cubic LaTiO3 (space group Pm-3m), -1.2% biaxial strain in the (001) plane by r2SCAN → crystal density 6.482 g/cc, mean NN distance 2.114 Å, smallest first-neighbour distance of lanthanum 2.750 Å, longest La bond length in the first coordination shell 2.781 Å, strain perpendicular to the (001) plane 1.049 %
bismuth scandium oxide (space group P4mm), at 2 GPa by LDA → theoretical energy band gap 1.27 eV
HfSi6C7 (space group R3m) by MACE-MPA-0 (machine-learned potential) → cell volume per atom 11.4 Å³ per atom
alpha-disodium disulfide, uniaxial ε_[11-20] = +3%, ε⊥ = 0 by PBEsol → conduction-band effective mass 0.35 m₀
Cu2ScAlO4 (space group P-3m1) by PBE → cell volume per atom 11.7 Å³ per atom
Na4RuO4 (space group I4/m) by SevenNet-0 (machine-learned potential) → formation enthalpy -1.26 eV atom⁻¹
TaZr2TiO8 (space group C2/m) by PBE (remark: doubtful) → near-Fermi-level density of states (DOS, window half-width ≈ 0.4 eV) 0.275 states/eV per atom, spin polarization near the Fermi level 64.65 %
Ga4PAs3 (space group Pmm2), with the lattice vectors of Al4PAs3 by MACE-MPA-0 (machine-learned potential) (remark: without LO-TO splitting) → highest optical phonon frequency at Γ 337 cm-1
Fe3NiB2 (space group Cmcm), ε_biax = +2% in the (001) plane, all other strains zero by PBEsol → magnetization M 0.96 Bohr magnetons per atom
zinc-blende gallium monophosphide (space group F-43m), under biaxial strain of +2% in the (110) plane by PET-OMAD-S (machine-learned potential) → cell volume per atom 20.7 Å³ per atom; vs observed: unstrained GaP (F-43m): volume 20.24 Å³/atom (diffraction)
rock-salt HfC (space group Fm-3m), +1% biaxial strain in the (001) plane by PBEsol → lowest ω_opt(Γ) (< 0 if imaginary) 420.8 cm-1
Pd (space group Fm-3m) by MS2 → bulk modulus B0 202 GPa; vs observed: bulk modulus 189 GPa (isothermal)
In4C2TeSe (space group R3m) by HSE06 → theoretical energy band gap 0.23 eV
PtLiSi (space group F-43m), under biaxial strain of +1% in the (001) plane by AM05 → cell volume per atom 15.5 Å³ per atom
cubic lanthanum aluminium oxide (space group Pm-3m), -2% strain applied along the [001] axis by PBEsol+D4 → strain-induced change in total energy 4.262 meV atom⁻¹, uniaxial stress σ (positive in tension) -6.549 GPa
Li2TiO3 (space group C2/m), C2/m order with 50% unlike pairs by PBE → configurational energy (C2/c ordering taken as zero) -0.007 meV atom⁻¹
CuHg3S4 (space group Pmm2), +1% biaxial strain in the (010) plane by PBEsol → cell volume per atom 23.1 Å³ per atom
CrMoN2 (space group R-3m) by PBE (remark: not the ground state) → magnetization M 0.68 Bohr magnetons per atom
Ti2CN (space group Cm) by PBEsol → cell volume per atom 9.6 Å³ per atom
PAsO4 (space group Pnma), under biaxial strain of -2% in the (100) plane by rev-vdW-DF2 → theoretical Eg^dir 4.768 eV
WMoS2Te2 (space group P-6m2) by PET-OMat-S (machine-learned potential) (remark: doubtful: it includes the strain energy of another functional's geometry) → formation enthalpy -0.40 eV atom⁻¹
Hg2STe (space group R-3m) by LDA → formation enthalpy -0.22 eV atom⁻¹
Hf2Si3C4Ge (space group R3m), under biaxial strain of +1.5% in the (0001) plane by rev-vdW-DF2 → near-Fermi-level density of states (DOS, window half-width ≈ 0.2 eV) 0.172 states/eV per atom, strain-induced change in total energy 6.117 meV atom⁻¹, average in-plane stress (tensile positive) 4.707 GPa
SrBiFeMnO6 (space group R3), -4.5% uniaxial strain along [0001], other dimensions held by PET-OMat-S (machine-learned potential) → strain-induced change in total energy 18.26 meV atom⁻¹, uniaxial stress σ (positive in tension) -11.24 GPa
Mg3ZnSi2O8 (space group R-3m), under biaxial strain of +2.4% in the (0001) plane by PBE → cell volume per atom 10.1 Å³ per atom
YGaN2 (space group P3m1) by PBE (remark: doubtful) → directional harmonic mean hole mass ⟨1/mh*⟩⁻¹ 5.854 m₀
ScSbSeTe2 (space group P2_1/m) by PBE+D3(BJ) → formation enthalpy -0.80 eV atom⁻¹
TaWMo2Se8 (space group Pmm2), under biaxial strain of +1.2% in the (010) plane by PBE+D3(BJ) → theoretical energy band gap 0.00 eV
YScInN3 (space group Imm2) by LDA → theoretical Eg^dir 1.425 eV
YPbPI2 (space group P-6m2) by r²SCAN+rVV10 → theoretical Eg^dir 1.109 eV
lutetium sesquioxide (space group P-3m1), with the lattice vectors of La2O3 by PBE → theoretical energy band gap 2.54 eV; vs observed: unstrained Lu2O3 (Ia-3): band gap 5.5 eV
YReSi (space group P4/nmm), on the lattice of YMnSi by PBE → near-Fermi-level density of states (DOS, window half-width ≈ 0.2 eV) 0.825 states/eV per atom